With r2SCAN, we obtain for elpasolite K2LiScF6 (Fm-3m) (at 6 GPa) a theoretical band gap of 7.83 eV. Calculations on trigonal Ga₃N₂P (P3m1) (under biaxial strain of -1.2% in the (0001) plane) with PET-OMAD-S (machine-learned potential) yield an energy relative to the unstrained cell of 3.300 meV/atom and a mean in-plane stress, positive in tension of -3.150 GPa. With SevenNet-0 (machine-learned potential), we obtain for rhombohedral gallia (Ga₂O₃) (R3̄) (ε_[0001] = +1.2%, uniaxial) an energy relative to the unstrained cell of 0.945 meV/atom and a uniaxial stress, positive in tension of 2.387 GPa. With PBEsol, we obtain for IrNi3 (Pmm2) a volume of 11.5 Å³/atom. Calculations on hexagonal hafnium mononitride (HfN) (P6₃/mmc) with r2SCAN (remark: doubtful: it includes the strain energy of another functional's geometry) yield an energy of formation of -1.85 eV/atom. As measured, HfN (B1, Fm-3m) has a formation enthalpy of -88.2 kcal/mol, or -1.91 eV/atom (298 K). Calculations on cubic PbBa₃O (Pm3̄m) (in the unit cell of Sr₃PbO) with MACE-MPA-0 (machine-learned potential) yield a bulk modulus of 77 GPa. With r2SCAN, we obtain for monoclinic ZnCd₃S₄ (Cm) (ε_[100] = +2.4%, uniaxial) a longest distance from Cd to its first shell of neighbours of 2.581 Å and a mean transverse strain of -0.855 %. With LAK, we obtain for orthorhombic CuNiY₂Mg (Cmmm) (remark: doubtful: it includes the strain energy of another functional's geometry) an energy of formation of -0.22 eV/atom. Calculations on tetragonal NbZr₂CN₂ (I4mm) with PBEsol yield a density of 7.497 g/cm³, a mean distance to the nearest neighbour of 2.229 Å, a lattice constant a of 3.203 Å and a mean distance from the Zr site to its 6 nearest neighbours of 2.272 Å. Calculations on rhombohedral Cd₂Li₂NP (R3m) (in the unit cell of Li₂Mg₂NP) with PBEsol yield a mean distance to the nearest neighbour of 2.254 Å and a mean distance from the Cd site to its first shell of neighbours of 2.510 Å. Calculations on tetragonal Zr₂BiCsO₆ (P4/mmm) with PBEsol yield an energy of formation of -2.59 eV/atom. With PET-MAD-S 1.6 (machine-learned potential), we obtain for cubic sodium disulfide (NaS) (Pm3̄m) a volume of 19.0 Å³/atom. Experimentally, NaS (R-3m) has a volume of 26.23 Å³/atom (diffraction). With LDA, we obtain for a sheet of NbSSe (-1.5% biaxial strain in its plane) (remark: doubtful) a work function of 5.81 eV. Calculations on orthorhombic Cs₂Se₃ (Cmc2₁) with r2SCAN+D3(BJ) (remark: doubtful: it includes the strain energy of another functional's geometry) yield an energy of formation of -1.00 eV/atom. Calculations on Co2ZrSi6 (P-3m1) (-2% biaxial strain in the (11-20) plane) with PBEsol yield a theoretical band gap of 0.00 eV. Calculations on rhombohedral In₂Pd₃PCl (R3m) (P = 7.5 GPa) with r2SCAN+rVV10 yield a density of states within about 0.2 eV of the Fermi level of 0.330 states/eV per atom.